Simulation summary

Q: What does GFN1-xTB (tight binding) give for trigonal InAlP2 [P3m1] (-1.5% uniaxial strain along [0001])?
A: The ΔE vs. the undeformed cell is 1.984 meV per atom and the uniaxial stress σ (positive in tension) is -1.775 GPa.

Q: What does DFT-LDA give for MgRuPdIn [F-43m] (-2.4% biaxial strain in the (111) plane)?
A: The DOS within ~0.2 eV of EF is 0.388 states/eV per atom, the average Fermi velocity is 5.841 10⁵ m/s, the ΔE vs. the undeformed cell is 19.20 meV per atom and the average in-plane stress (tensile positive) is -8.421 GPa.

Task: estimate the DFT (PBEsol) result for rhombohedral Mg2Hg3STe4 [R3m].
Answer: formation enthalpy -0.39 eV/atom

Task: estimate the DFT (r2SCAN) result for hexagonal Ag6InSn [P-6m2].
Answer: atomic volume 18.6 Å³/atom

Q: What does DFT (r2SCAN) give for rhombohedral InAlPSb [R3m]?
A: The formation enthalpy is -0.29 eV/atom.

Q: What does DFT (r2SCAN) give for orthorhombic MoCuAl [Imma]?
A: The formation enthalpy is -0.20 eV/atom.

Q: What does PET-OMat-S (machine-learned potential) give for InAl3Sb4 [P-43m] (at 3 GPa)?
A: The average lattice thermal conductivity at room temperature is 13.20 W/(m K) and the average lattice thermal conductivity of the isotopically pure crystal at room temperature is 13.29 W/(m K).

Q: What does PET-MAD-S 1.6+D3(BJ) (machine-learned potential) give for rhombohedral Na4RaP2 [R-3m] (-2% uniaxial strain along [1-100])?
A: The lowest ω_opt(Γ) (< 0 if imaginary) is 41.70 cm-1.

Q: What does MACE-MPA-0 (machine-learned potential) give for monoclinic La2H2Te2SeS [Pm]?
A: The formation enthalpy is -1.11 eV/atom.

Task: estimate the HISS+SOC result for monoclinic ZnSiPSb [Cc].
Answer: calculated bandgap 1.63 eV

Q: What does AM05 give for tetragonal RuPt [P4/mmm]?
A: The lowest ω_opt(Γ) (< 0 if imaginary) is 165.3 cm-1.

Task: estimate the DFT (r2SCAN) result for orthorhombic BaAl2O4 [Ama2] (+1% biaxial strain in the (001) plane).
Answer: atomic volume 15.0 Å³/atom
As measured, unstrained BaAl2O4 (P6322) has a volume of 14.82 Å³/atom (diffraction).

Q: What does hybrid DFT (HSE06) give for Pb6S5Se [P-3m1]?
A: The calculated bandgap is 0.83 eV.

Task: estimate the PBEsol+SOC result for ZrTiPd [P4/nmm] (-0.8% biaxial strain in the (001) plane).
Answer: calculated bandgap 0.00 eV

Q: What does DFT (PBEsol) give for ZrCo2Ge [Immm]?
A: The atomic volume is 13.4 Å³/atom.

Q: What does DD-r2SCANH give for hexagonal Ga2S3 (+1% biaxial strain in the (0001) plane)?
A: The calculated bandgap is 3.51 eV.
Experimentally, unstrained Ga2S3 (Cc) has a band gap of 3.2 eV.

Q: What does HSE06+D3(BJ) give for Cr2CP2 [R-3m]?
A: The lowest ω_opt(Γ) (< 0 if imaginary) is 189.3 cm-1.

Task: estimate the DFT (r2SCAN) result for tetragonal RbIn4I5 [I4/m] (+1.5% biaxial strain in the (001) plane).
Answer: atomic volume 45.3 Å³/atom

Task: estimate the PBEsol+D3 result for Na2SrBr4 [C2/m].
Answer: formation enthalpy -2.01 eV/atom

Task: estimate the DFT-LDA result for monoclinic SbP3S2Se4 [Cm].
Answer: atomic volume 21.0 Å³/atom

Q: What does DFT (PBEsol) give for orthorhombic ScInSb2Te6 [Imm2]?
A: The density is 6.411 g/cc, the nearest-neighbor distance averaged over all atoms is 2.998 Å, the cell parameter a is 4.165 Å, the unit-cell edge length b is 6.104 Å, the unit cell dimension c is 23.82 Å and the mean bond length between the Sc site and its 6 nearest neighbours is 2.975 Å.

Q: What does hybrid DFT (HSE06) give for Zn3SSe2 [P3m1]?
A: The atomic volume is 22.1 Å³/atom.

Task: estimate the TPSS result for rhombohedral AlBAs2 [R3m] (-1% biaxial strain in the (0001) plane).
Answer: atomic volume 18.3 Å³/atom

Task: estimate the DFT (PBEsol) result for rhombohedral Al7P5As2 [R3m].
Answer: direction-averaged n(0) 2.937 and double refraction (ne − no) -0.002

Task: estimate the SevenNet-0+D3(BJ) (machine-learned potential) result for rhombohedral LiAlSn2O6 [R3].
Answer: Hill shear modulus 78.07 GPa, modulus of elasticity (Hill average) 197.1 GPa, stiffness matrix element C11 263.7 GPa, stiffness matrix element C12 105.1 GPa, stiffness matrix element C13 76.30 GPa and stiffness matrix element C33 212.3 GPa

Task: estimate the DFT (PBEsol) result for tetragonal K2PdH2 [I4/mmm] (remark: doubtful).
Answer: ε(0) 10.2

Q: What does vdW-DF2 give for Ba2CoAgC [P4/mmm] (at 3 GPa)?
A: The DOS within ~0.2 eV of EF is 0.635 states/eV per atom.

Q: What does SCAN0 give for monoclinic AuI [C2/m]?
A: The calculated bandgap is 2.75 eV.

Task: estimate the PET-MAD-S 1.6+D3(BJ) (machine-learned potential) result for Sr2TeI2 [P-3m1].
Answer: atomic volume 41.4 Å³/atom

Q: What does hybrid DFT (HSE06) give for Gd3ZrO [P-4m2] (remark: doubtful: the cells may be in different spin or electronic states, so their differences needn't come from the stated change)?
A: The DOS within ~0.4 eV of EF is 0.674 states/eV per atom.

Task: estimate the AM05 result for orthorhombic Ba4AsBr2Cl3 [Imm2].
Answer: atomic volume 37.8 Å³/atom

Q: What does rVV10 give for trigonal Pt2Se3Te [P3m1] (at 1 GPa)?
A: The atomic volume is 22.4 Å³/atom.